Calculated properties

BN (space group P-6m2), 2D sheet, layer count 3 / DFT-LDA / me* 0.51 m₀
Cd4Te3S (space group P-43m) / PBEsol+D3(BJ) / E_form -0.35 eV per atom
α-WSi2 (001), film thickness 15.6 Å / BLYP / mean density of states in a window of roughly ±0.2 eV centred on EF 0.328 states/eV per atom
MgO, (10-10) film, about 12 Å thick / r2SCAN meta-GGA / electron affinity (EA) 1.76 eV
zinc-blende GaP (space group F-43m) / SCAN / calculated VBM–CBM gap 1.88 eV; vs experiment: band gap = 2.24 eV (sphalerite, 298 K)
ordered Mg0.25Zn0.75O (space group Cmc2_1) / GGA-PBEsol / calculated VBM–CBM gap 1.29 eV; vs experiment: Mg0.25Zn0.75O (alloy, wurtzite, P63mc): band gap = 3.8 eV (film, 300 K, optical absorption)
rutile TiO2 (100), film thickness 9.3 Å / GGA-PBE / average nearest-neighbor distance 1.856 Å / vertical distance between the film's topmost and bottommost nuclei 8.916 Å / minimum interatomic distance 1.837 Å
Sn2SSe (space group Pmn21), (100) surface, 8.2 Å film / HSE06@PBE / calculated VBM–CBM gap 1.54 eV
HfSiO4 (010) (space group Cmmm), film thickness 6.5 Å / HSE06@PBE / electron affinity (EA) 4.63 eV
PbSiC2 (space group P3m1) / r2SCAN meta-GGA / calculated widest band gap in the vicinity of the Fermi level 0.578 eV / calculated occupied-unoccupied gap 0.578 eV
RuFe7 (space group P-6m2) / r2SCAN meta-GGA (remark: doubtful) / lattice parameter a 4.957 Å / c lattice constant 3.900 Å
chalcopyrite SnMgAs2 (110), film thickness 10.8 Å / DFT-LDA / ionization potential (IP) 5.29 eV
CdZnSeTe (space group R3m), (11-20) surface, 19.7 Å film / GGA-PBE / surface formation energy 0.25 J m-2
TiHf7C4N4 (space group Pmm2), W dopant on a Hf site (site 5 of 5), substitution level 1/14 / GGA-PBE / lattice parameter a 3.227 Å / lattice parameter b 9.033 Å / c lattice constant 6.456 Å / average of the 6 shortest interatomic distances from the doping site 2.255 Å / relative change in volume per atom -1.063 %
Ga4RuLi (space group P4/mmm), neutral Ga vacancy defect, 24-atom cell, chemical potentials of the pure elements / MACE-MPA-0 (machine-learned potential) / E_f 1.12 eV
As2Si3O9 (space group P63/m), sheet, 2 layers / HSE06 hybrid DFT / calculated VBM–CBM gap 6.55 eV